DFT results

When SrAgI5Br (space group P1) is calculated with PBEsol, the softest optical mode frequency at q = 0 (negative if unstable) is 23.84 cm-1.
We ran PBEsol+D3 on As2Se3 (space group P-3m1) (at 2 GPa) (remark: doubtful: the gap is so narrow that the bands may be crossed or inverted) and found that its calculated minimum direct band gap is 0.133 eV. In experiments on As2Se3 (phase not stated) at ambient pressure, the smallest direct gap is 2.0 eV (single crystal, 300 K, optical absorption).
When 2H-MoTe2 (space group No. 194) (-1.5% axial strain in the [1-100] direction) is calculated with HSE06, the calculated minimum direct band gap is 1.460 eV. Measurements on unstrained MoTe2 (P63/mmc) find a smallest direct gap of 1.03 eV (room-temperature photoluminescence).
We ran PBEsol+D3(BJ) on BaMgTe2 (space group No. 160) and found that its electron effective mass m* is 0.65 m_0.
When SmIrPt (space group No. 74) is calculated with SevenNet-l3i5 (machine-learned potential), the polycrystalline shear modulus in the Voigt-Reuss-Hill approximation is 48.26 GPa, the VRH Young's modulus is 132.4 GPa, the polycrystalline Poisson's ratio ν (Hill average) is 0.371, the polycrystalline longitudinal sound velocity is 3.888 km/s, the polycrystalline shear wave velocity is 1.758 km/s and the Debye temperature from elastic constants is 220.9 K.
We ran LDA on Cu2GeS4 (space group No. 121) and found that its N(E) within ~0.2 eV of EF is 0.774 states/eV per atom.
We ran PBEsol on ordered In0.5GaAl0.5NAs (space group No. 8) and found that its N(E) within ~0.2 eV of EF is 0.124 states/eV per atom, its polycrystalline shear modulus in the Voigt-Reuss-Hill approximation is 46.17 GPa, its VRH Young's modulus is 120.3 GPa, its polycrystalline Poisson's ratio ν (Hill average) is 0.303, its polycrystalline longitudinal sound velocity is 5.397 km/s and its polycrystalline shear wave velocity is 2.868 km/s.
When CaRuO4 (space group No. 88) (+1% biaxial (001) strain at constant perpendicular cell length) is calculated with MACE-MPA-0 (machine-learned potential), the softest optical mode frequency at q = 0 (negative if unstable) is 82.03 cm-1.
We ran PBEsol on TaMoAu2 (space group Cmmm) (on the lattice of TaMoIr2) and found that its calculated E_gap is 0.00 eV.
We ran HSE06 on hexagonal BaBr2 (space group P-62m) (+3% uniaxial strain along [1-100]) and found that its calculated minimum direct band gap is 4.916 eV.
We ran PBEsol+DMFT on Zr2TiPt (space group No. 123) (using the Zr2TiNi cell parameters) and found that its largest long-lived d-shell local moment in the paramagnetic state is 0.163 μB, its maximum equal-time d-shell moment is 1.651 μB and its effective mass enhancement is 1.069.
We ran r2SCAN on SrMg3Ag2 (space group P6/mmm) and found that its electrical resistivity at 300 K is 10.4 micro-ohm cm.
When ordered ZnS0.5Se0.25Te0.25 (space group No. 160) is calculated with Stillinger-Weber (force field), the K0 is 98 GPa.
When Mn2Ge (space group P63/mmc) is calculated with PBEsol, the V/N is 12.1 Å3/atom.
We ran PET-OMat-S (machine-learned potential) on Cd2Ni3Si (space group R-3m) and found that its formation energy per atom is -0.21 eV/atom.
We ran r²SCAN+rVV10 on Cd2ZnTe3 (space group Cmc21) and found that its electron effective mass m* is 0.10 m_0.